First-principles data

| Crystal | Symmetry | Case | Functional | Remark | Result | expt. |
|---|---|---|---|---|---|---|
| GaSe | - | sheet, on the lattice of GaTe | GGA-PBE | - | ionisation energy 5.69 eV | - |
| CdZnO2 | Pmc21 | - | SevenNet-l3i5 (machine-learned potential) | - | bulk modulus 112 GPa | - |
| HfTi3N4 | P4/mmm | +0.5% biaxial strain in the (001) plane | GGA-PBE | - | strain along the (001) plane normal -0.205 % | - |
| vacancy-ordered double perovskite Cs2PtCl6 | Fm-3m | +1% uniaxial strain along [111] | GGA-PBEsol | - | atomic volume 29.6 A^3/atom | unstrained Cs2PtCl6 (Fm-3m): volume 29.41 Å³/atom (diffraction) |
| RbK3Se2 | P6/mmm | - | GGA-PBEsol | doubtful | mean density of states in a window of roughly ±0.2 eV centred on EF 0.120 states/eV per atom | - |
| CaLu2Ni2In7 | R-3m | - | GGA-PBE | - | magnetization M 0.00 μ_B/atom | - |
| SnSiO4 | P2 | +0.8% biaxial strain in the (010) plane | GGA-PBEsol | - | electron effective mass m* 0.46 m_e | - |
| Sr3YNiO6 | R-3c | - | PBE+U | - | a-axis lattice constant 9.836 angstrom; lattice constant c 11.32 angstrom | - |
| TiCo2PtSi4 | Pm | -3% uniaxial strain along [100], other dimensions held | GGA-PBE | - | mean nearest-neighbour distance 2.331 angstrom; minimum first-shell coordination distance d_min of Pt 2.424 angstrom; longest Pt bond length in the first coordination shell 2.889 angstrom | - |
| LiLaSb2 | P4/nmm | -1.5% biaxial strain in the (001) plane | WC | - | computed band-gap energy 0.00 eV | - |
| WReS2Se2 | P-6m2 | at 4 GPa | PBE+D3(BJ) | doubtful | electronic DOS g(EF) 0.388 states/eV per atom | - |
| In2O3 | R-3 | +5.4% shear strain between [0001] and [11-20] | BLYP+D3(BJ) | - | energy difference ΔE with respect to the unstrained lattice 5.673 meV atom⁻¹; shear stress 2.380 GPa | - |
| Co3NiSi4 | R3 | +2.4% uniaxial strain along [0001] | GFN1-xTB (tight binding) | - | energy difference ΔE with respect to the unstrained lattice 2.301 meV atom⁻¹; longitudinal stress in uniaxial tension (+) or compression (−) 2.562 GPa | - |
| zinc blende CdTe | F-43m | +0.5% uniaxial strain along [111] | HSE06 | - | computed band-gap energy 1.39 eV | unstrained CdTe (cubic, F-43m): band gap 1.45 eV |
| anatase-type ZrO2 | - | -3% biaxial strain in the (110) plane | HSE06 | - | computed Eg^dir 5.601 eV | unstrained ZrO2 (monoclinic, P21/c): smallest direct gap 5.3 eV (electron energy loss spectroscopy) |
| ZnHgTe2 | P-4m2 | +1% biaxial strain in the (001) plane | PET-MAD-S 1.6 (machine-learned potential) | - | atomic volume 32.0 A^3/atom | - |